Calculated properties

lithium mercury cadmium chloride (Li$_{8}$HgCd$_{3}$Cl$_{16}$) in Pm; r²SCAN; formation enthalpy -1.68 eV atom⁻¹
Ba1 S1 Se1 in Cc; r2SCAN+rVV10; formation enthalpy -1.64 eV atom⁻¹
cubic pyrochlore Y$_{2}$Ge$_{2}$O$_{7}$; r²SCAN; formation enthalpy -2.85 eV atom⁻¹
chalcopyrite ZnSiAs$_{2}$; r²SCAN; formation enthalpy -0.28 eV atom⁻¹; vs experiment: formation enthalpy -92.9 kJ/mol
yttrium indium sulfide (YInS$_{2}$) in R-3m; r2SCAN+rVV10; formation enthalpy -1.63 eV atom⁻¹
Cl1 In1 O3 Te1 in P2$_{1}$/c; HSE06+D3; formation enthalpy -1.32 eV atom⁻¹
Ga2 Hg1 S3 Se1 in P2; optB86b-vdW; formation enthalpy -0.55 eV atom⁻¹
P1 Se1 Zr1 in P4/nmm; r2SCAN+rVV10; formation enthalpy -1.33 eV atom⁻¹
intermetallic Pt$_{2}$AgSn$_{2}$ in P-3m1; r²SCAN; formation enthalpy -0.40 eV atom⁻¹
intermetallic Rh$_{2}$Ir$_{2}$Pt in C2/m; r²SCAN; formation enthalpy 0.00 eV atom⁻¹
gadolinium platinum hydride (Gd$_{2}$Pt$_{6}$H) in R3m; r²SCAN; formation enthalpy -0.90 eV atom⁻¹
B5 Na3 O10 Zn1 in P2$_{1}$/c; r²SCAN; formation enthalpy -2.42 eV atom⁻¹
Ca3 N1 Po1 in Pm-3m; r2SCAN+rVV10; formation enthalpy -1.15 eV atom⁻¹
intermetallic ReAl in P4/nmm; r²SCAN; formation enthalpy -0.36 eV atom⁻¹
CaSc3CO3 in P4/mmm; r²SCAN; formation enthalpy -2.65 eV atom⁻¹
holmium copper phosphide (HoCuP$_{2}$) in P4/nmm; r²SCAN; formation enthalpy -0.99 eV atom⁻¹
uranyl molybdate in #146; r²SCAN; formation enthalpy -2.57 eV atom⁻¹; vs experiment: UMoO6 (P21/c): formation enthalpy -2.555 eV per atom (give or take 0.017, at 298 K, by scanning calorimetry of its decomposition)
shandite-type Pd$_{3}$Tl$_{2}$S$_{2}$; r2SCAN+rVV10; formation enthalpy -0.42 eV atom⁻¹
hafnium zirconium oxide (HfZrO$_{4}$) in P-1; r²SCAN; formation enthalpy -3.77 eV atom⁻¹
intermetallic CuAu$_{3}$ in Pm-3m; PBE; formation enthalpy -0.02 eV atom⁻¹; vs experiment: CuAu3 (phase not stated): formation enthalpy -16.1 kJ/mol (298 K)
intermetallic La$_{2}$RhCuPb in Pmc2$_{1}$; r²SCAN; formation enthalpy -0.62 eV atom⁻¹
indium telluride (In$_{2}$Te$_{3}$) in Cc; r²SCAN; formation enthalpy -0.46 eV atom⁻¹; vs experiment: In2Te3 (F-43m): formation enthalpy -47.4 kcal/mol (298 K, combustion calorimetry)
cubic Cs2NaSbCl6; r2SCAN+rVV10; formation enthalpy -1.87 eV atom⁻¹
TiOBr2 in C2; r2SCAN+rVV10; formation enthalpy -2.06 eV atom⁻¹